compound	symmetry	system	method	V/N [Å^3/atom]	expt.
TaWIr6	P-6m2	+1% biaxial strain in the (0001) plane	SevenNet-0 (machine-learned potential)	15.2	-
Cu2ZnGeS4	Ama2	-	r²SCAN	18.9	-
YF3	P63/mmc, #194	-	BEEF-vdW	12.1	YF3 (Pnma): volume = 11.95 Å³/atom (diffraction)
B2 RuAl	-	+1.6% biaxial strain parallel to (110)	HISS+SOC	13.3	unstrained RuAl (Pm-3m): volume = 13.39 Å³/atom (diffraction)
hafnon (HfSiO4)	-	-	r²SCAN	10.7	volume = 10.73 Å³/atom (diffraction)
ordered Sn1.5Ge3.5C	Cm, #8	-	optB88-vdW	22.0	-
cubic LuCu5	-	-	LDA+SOC	12.9	-
CrFBr2	Immm, #71	-	rev-vdW-DF2	21.5	-